| crystal | space group | system | observed | functional | remark | result |
|---|---|---|---|---|---|---|
| tetragonal barium peroxide | - | - | a = 3.816, c = 6.851 Å (C11, tetragonal), density = 5.43 g/cm³ (tetragonal) | r2SCAN | - | lattice constant a 3.809 Å; unit-cell edge length c 6.858 Å; ρ_calc 5.651 g/cm3; mean NN distance 1.889 Å; minimum distance from Ba to any other atom 2.683 Å |
| Pb2TiSnO6 | I4mm | -0.8% biaxial strain in the (001) plane | - | r2SCAN | - | lattice constant a 5.631 Å; unit-cell edge length c 8.173 Å; ρ_calc 8.676 g/cm3; mean NN distance 2.077 Å; smallest first-neighbour distance of oxygen 1.883 Å; largest O–ligand distance in the first coordination shell 2.098 Å |
| tetragonal HfZr3O8 | No. 111 | biaxial ε∥ = +2%, (001) plane | - | PBEsol | - | lattice constant a 5.162 Å; unit-cell edge length c 5.122 Å; ρ_calc 7.059 g/cm3; mean NN distance 2.082 Å; smallest first-neighbour distance of zirconium 2.095 Å; lattice strain Δd/d0 of the (001) planes -0.823 % |
| monoclinic Mn6Ag3O13 | No. 12 | - | - | PBE+U | - | lattice constant a 14.51 Å; b 3.777 Å; unit-cell edge length c 9.496 Å; lattice angle β of the conventional cell 103.1 deg |
| SnSiC2 | Pmm2 | - | - | rev-vdW-DF2 | - | lattice constant a 2.637 Å; b 3.057 Å; unit-cell edge length c 7.378 Å; ρ_calc 4.770 g/cm3; mean NN distance 1.860 Å |
| LuScSi2O7 | C2 | - | - | PBE | - | lattice constant a 6.663 Å; b 8.715 Å; unit-cell edge length c 4.740 Å; ρ_calc 4.794 g/cm3; mean NN distance 1.735 Å; lattice angle β of the conventional cell 102.3 deg |
| tetragonal CoAu6Si | No. 123 | - | - | LDA | doubtful | lattice constant a 4.062 Å; unit-cell edge length c 7.619 Å |
| orthorhombic zinc manganite (ZnMn2O4) | No. 74 | - | ZnMn2O4 (hetaerolite, I41/amd): density = 5.252 g/cm³ (X-ray density) | PBE | - | lattice constant a 5.864 Å; b 5.972 Å; unit-cell edge length c 8.712 Å; ρ_calc 5.208 g/cm3; mean NN distance 1.959 Å; smallest first-neighbour distance of oxygen 1.917 Å |
| trigonal SnGe4Si | No. 156 | biaxial ε∥ = -2.25%, (11-20) plane | - | PBE | - | lattice constant a 4.090 Å; unit-cell edge length c 9.936 Å; ρ_calc 4.956 g/cm3; mean NN distance 2.459 Å; smallest first-neighbour distance of germanium 2.384 Å; largest Ge–ligand distance in the first coordination shell 2.636 Å |
| tetragonal VWGe2Si2 | No. 123 | biaxial ε∥ = +1%, (001) plane | - | r2SCAN | - | lattice constant a 3.265 Å; unit-cell edge length c 7.927 Å; ρ_calc 8.571 g/cm3; mean NN distance 2.559 Å; smallest first-neighbour distance of germanium 2.590 Å; largest Ge–ligand distance in the first coordination shell 2.748 Å |
| cubic VFe10Pd12C6 | No. 216 | - | - | PBE | - | lattice constant a 11.13 Å |
| orthorhombic NbTiMoN3 | No. 38 | biaxial ε∥ = +0.8%, (001) plane | - | r2SCAN | - | lattice constant a 2.828 Å; b 2.933 Å; unit-cell edge length c 14.93 Å; ρ_calc 7.477 g/cm3; mean NN distance 2.175 Å; smallest first-neighbour distance of niobium 2.186 Å |
| tetragonal TaNb4VN6 | No. 123 | at 10 GPa | - | PBEsol | - | lattice constant a 3.040 Å; unit-cell edge length c 12.90 Å; ρ_calc 9.574 g/cm3; mean NN distance 2.106 Å; smallest first-neighbour distance of niobium 2.088 Å; largest Nb–ligand distance in the first coordination shell 2.246 Å |
| orthorhombic La4FeCuO8 | No. 65 | biaxial ε∥ = -1.6%, (010) plane | - | PBEsol | - | lattice constant a 5.526 Å; b 12.66 Å; unit-cell edge length c 5.527 Å; ρ_calc 6.897 g/cm3; mean NN distance 2.149 Å; smallest first-neighbour distance of iron 1.866 Å |
| monoclinic Na2CrMnO4 | No. 15 | - | - | PBE+U | - | lattice constant a 8.645 Å; b 8.702 Å; unit-cell edge length c 6.231 Å; lattice angle β of the conventional cell 132.4 deg |
| inverse spinel magnesium gallate | No. 74 | - | MgGa2O4 (spinel, Fd-3m): density = 5.317 g/cm³ (single crystal, X-ray density) | PBE | - | lattice constant a 5.894 Å; b 5.980 Å; unit-cell edge length c 8.347 Å; ρ_calc 5.142 g/cm3; mean NN distance 1.934 Å; minimum distance from Ga to any other atom 1.880 Å |
| Rb2Fe2P2O9 | P-1 | - | - | PBE+U | - | lattice constant a 5.222 Å; b 6.915 Å; unit-cell edge length c 8.289 Å |
| SnMgO2 | Imma | +1% biaxial strain in the (001) plane | - | rev-vdW-DF2 | - | lattice constant a 5.576 Å; b 5.630 Å; unit-cell edge length c 8.688 Å; ρ_calc 4.262 g/cm3; mean NN distance 2.069 Å; smallest first-neighbour distance of oxygen 2.013 Å |
| rhombohedral K4CdP2 | No. 166 | - | a = 5.681 Å (single crystal, single-crystal X-ray diffraction) | PBEsol | - | lattice constant a 5.627 Å; unit-cell edge length c 26.85 Å; ρ_calc 2.238 g/cm3; mean NN distance 2.890 Å |
| hexagonal BaMnS3 | No. 194 | spin-polarized, FM | - | PBE | - | lattice constant a 6.733 Å; unit-cell edge length c 5.717 Å; ρ_calc 4.267 g/cm3; mean NN distance 2.551 Å |
| RhCo | P-3m1 | +1% uniaxial strain along [11-20] | - | PBE | - | lattice constant a 2.654 Å; unit-cell edge length c 8.370 Å; ρ_calc 10.46 g/cm3; mean NN distance 2.521 Å; smallest first-neighbour distance of rhodium 2.584 Å; largest Rh–ligand distance in the first coordination shell 2.761 Å |
| orthorhombic Ba2SrTi3O9 | No. 25 | -2.4% uniaxial deformation along [001] | - | PBE | - | lattice constant a 3.996 Å; b 11.98 Å; unit-cell edge length c 4.048 Å; ρ_calc 5.566 g/cm3; mean NN distance 2.092 Å; smallest first-neighbour distance of strontium 2.694 Å |
| trigonal Cd2SeTe | No. 156 | at 8 GPa | - | PBEsol | - | lattice constant a 4.249 Å; unit-cell edge length c 7.008 Å; ρ_calc 6.537 g/cm3; mean NN distance 2.572 Å; ⟨dNN⟩ (Cd site, 4-fold coordination) 2.614 Å |
| B2 NiMn | No. 221 | at 8 GPa | NiMn (β, cubic, Pm-3m) at ambient pressure: a = 2.97 Å (powder, precipitate isolated from aged Fe-Ni-Mn martensite, X-ray diffraction) | PBEsol | - | lattice constant a 2.831 Å; ρ_calc 8.318 g/cm3; mean NN distance 2.452 Å; smallest first-neighbour distance of manganese 2.452 Å; largest Mn–ligand distance in the first coordination shell 2.452 Å; relative volume change -3.926 % |